Calculated properties

At the HSE06 level, a Cl_Te center in zirconium monotelluride (P6̄m2, hexagonal) (on 1 of 18 sublattice sites) shows a ΔE_sub of 1.16 eV.
At the HISS level, Zr5TiC6 (C2/m) shows a DOS within ~0.4 eV of EF of 0.091 states/eV per atom.
According to PBEsol, a Ti₄ZnGeC₂(112̄0) slab (P6̄m2, hexagonal) (film 7.6 angstroms in thickness) has a surface energy σ of 2.42 J m-2.
According to r²SCAN, MgAg₈Sn₂ (C2/m, monoclinic) has a shortest nearest-neighbor distance of 2.862 Å.
At the LDA level, Ag4CuAl3 (P2/m) shows a DOS within ~0.4 eV of EF of 0.261 states/eV per atom.
At the AM05 level, an Ag_Ga center in digallium pentatelluride (I4/m, tetragonal) (on 1 of 8 sublattice sites) shows a calculated maximum gap around the Fermi energy of 0.906 eV and a calculated highest occupied to lowest unoccupied eigenvalue gap of 0.000 eV. Experiment gives Ga2Te5 (I4/m) a smallest direct gap of 1.36 eV (film, optical absorption corrected for scattering).
According to SG4, Lu substituting for Ag in Ag2CO3 (P21/m) (1 in 12) has a calculated maximum gap around the Fermi energy of 0.753 eV and a calculated highest occupied to lowest unoccupied eigenvalue gap of 0.753 eV. When undoped Ag2CO3 (monoclinic, P21/m) is measured, the band gap is 2.5 eV.
According to HSE12s, a LaTiGe(100) slab (P4/nmm, tetragonal) (film 10.3 angstroms in thickness) has a DOS within ~0.2 eV of EF of 0.523 states/eV per atom, a spin polarization near the Fermi level of -41.13 % and a maximum spin magnetic moment on a single atom of 1.121 μB.